- Ga$_{4}$SnO$_{8}$ (space group C2/m, No. 12): r2SCAN+rVV10 energy of the self-trapped hole level above the valence band maximum 1.92 eV, E$_{ST}$ (hole) 0.77 eV
- Cu$_{2}$Ga$_{2}$Te$_{3}$Se (space group C2, No. 5): the study of doping limits (r2SCAN, against HSE06's band edges) E$_{C}$ − E$_{F}$ at the n-type doping limit 0.546 eV, Fermi-level limit for hole doping, measured upward from the top of the valence band -0.31 eV
- Bi$_{24}$NbSb$_{7}$S$_{48}$ (space group P1, No. 1): r2SCAN+rVV10 magnetic moment 0.00 μB per atom
- wolframite-type ScTaO4 (space group P2/c): a search for hops corrected in HSE06 (with a learned potential, which alone relaxed some or all structures) copper interstitial migration energy along the most favorable pathway (HSE06) 0.486 eV
- VFe (space group Fd$\bar{3}$m, No. 227): r2SCAN site magnetic moment (max.) 2.37 Bohr magnetons, saturation magnetic polarisation J$_{s}$ 0.47 T, abs((N_↑ − N_↓)/(N_↑ + N_↓)) at E$_{F}$ 68 %; vs observed: VFe (Pm-3m): ordered moment = 0.91 μB (for Fe, ordered alloy, average Fe moment); VFe (Pm-3m): net moment = 0.41 μB/atom (roughly)
- Mg3Ga2Ge3 (space group Pnma), (100) surface: r2SCAN workfunction 4.16 eV
- Si$_{2}$BAs (space group I$\bar{4}$2d, No. 122), Mg interstitial ($\mathrm{Mg_{i}}$): a hydrogen-like model (on r2SCAN's band mass) (remark: a hydrogen-like estimate) donor level below the CBM 0.03 eV, distance of the deepest charge transition level from the closer band edge 0.12 eV
- (1 0 0) NaCl-type LaO surface: r2SCAN specific surface energy 0.85 J/m^2
- Hf$_{2}$SnO$_{5}$ (space group Cmmm, No. 65): r2SCAN volume per atom 13.8 Å3/atom
- Hf3AlN (space group Cmcm), (130) surface: r2SCAN (remark: on (130), next to Hf) dissociation barrier of adsorbed NH$_{3}$ (r2SCAN) 0.74 eV, DFT-r2SCAN energy of side-by-side NH$_{3}$ dissociation products -2.44 eV, r2SCAN transition-state energy for NH$_{3}$ dissociation -0.515 eV
- Y$_{3}$GaN (space group Pm$\bar{3}$m, No. 221), neutral N vacancy ($\mathrm{V_{N}}$): r2SCAN net magnetic moment of the vacancy supercell relative to the pristine supercell 0.00 Bohr magnetons
- Yb(NO$_{3}$)$_{3}$ (space group P2$_{1}$/c, No. 14): HSE06 calculated band gap 3.97 eV
- Cs4SrSn3Se9 (space group R3), (0001) surface: r2SCAN+rVV10 (remark: perhaps lowered by a distortion) specific surface energy 0.43 J/m^2
- (10$\bar{1}$7) K$_{5}$BrCl$_{4}$ surface (space group R$\bar{3}$m, No. 166): r2SCAN specific surface energy 0.20 J/m^2
- BaSn3O4 (space group P-62c), gap: G0W0, wavelength: 589, thickness: 500: r2SCAN+rVV10 with independent particles and G0W0's gap variation of the optical absorption onset with polarisation 0.13 eV, optical absorption coefficient α at 589 nm 0.00 per μm, maximum theoretical power conversion efficiency (PCE) of a solar absorber layer 500 nm thick 3.8 %, high-frequency dielectric constant ε$_{∞}$ in the independent-particle approximation 5.15, ν$_{d}$ 12.2
- 1T-PtS$_{2}$: r2SCAN+D4 D$_{calc}$ 7.58 g/cm³, signed distance to the hull of all other phases (positive above) -87 meV per atom; vs observed: density = 7.66 g/cm³ (298 K)
- Ag$_{2}$MgGeS$_{4}$ (space group I$\bar{4}$, No. 82): a fit to the RPA's screening (on r2SCAN's bands) range-separation parameter 1.25 Å⁻¹
- Zn2TeSe (space group I-42d), (001) surface: r2SCAN+rVV10 specific surface energy 0.62 J/m^2
- YHf$_{3}$N$_{4}$ (space group Cmmm, No. 65): r2SCAN D$_{calc}$ 11.58 g/cm³, signed distance to the hull of all other phases (positive above) 40 meV per atom, energy of cohesion 7.20 eV per atom, Fermi-level density of states 0.26 per eV per atom
- TbRuGa3 (space group Pm-3m): r2SCAN volume per atom 17.4 Å3/atom
- K$_{16}$TlBi$_{7}$Cl$_{40}$ (space group Cm, No. 8): HSEsol calculated band gap 2.96 eV
- Ruddlesden-Popper Sr$_{3}$Cr$_{2}$O$_{7}$: r2SCAN D$_{calc}$ 5.46 g/cm³, energy of cohesion 5.44 eV per atom, Fermi-level density of states 0.403 per eV per atom
- CuGaSnS4 (space group I-4), (123) surface: r2SCAN (remark: may be polar) specific surface energy 0.63 J/m^2
- (2 0 $\bar{1}$) Zr$_{8}$C$_{3}$O$_{2}$ surface (space group C2/m, No. 12): r2SCAN specific surface energy 1.89 J/m^2
- kesterite Cu$_{2}$BeSnSe$_{4}$: HSE06 calculated band gap 1.30 eV
- Sc$_{16}$Mg$_{16}$Al$_{32}$F (space group Fmmm, No. 69), NM calculation: r2SCAN D$_{calc}$ 2.75 g/cm³, energy of cohesion 3.59 eV per atom, Fermi-level density of states 0.297 per eV per atom
- Cu$_{4}$P$_{3}$Se$_{4}$ (space group P$\bar{1}$, No. 2): an optimally tuned hybrid with spin-orbit coupling calculated band gap 1.78 eV
- (1 0 $\bar{2}$) Li$_{2}$AgF$_{4}$ surface (space group P2$_{1}$/c, No. 14): r2SCAN ionisation energy 6.87 eV
- AlSiTe (space group R$\bar{3}$m, No. 166): the study of doping limits (r2SCAN+rVV10, against HSE06's band edges) E$_{C}$ − E$_{F}$ at the n-type doping limit 0.39 eV, Fermi-level limit for hole doping, measured upward from the top of the valence band -0.63 eV
- Ta3Ge (space group I-4): r2SCAN modulus of rigidity 78 GPa, Young's modulus 208 GPa
- Ba$_{3}$MgTa$_{2}$O$_{9}$ (space group P$\bar{3}$m1, No. 164): HSE06 calculated band gap 4.93 eV
- Ag$_{2}$HgSiSe$_{3}$S (space group Pmn2$_{1}$, No. 31): r2SCAN+rVV10 ΔH$_{f}$ -0.33 eV per atom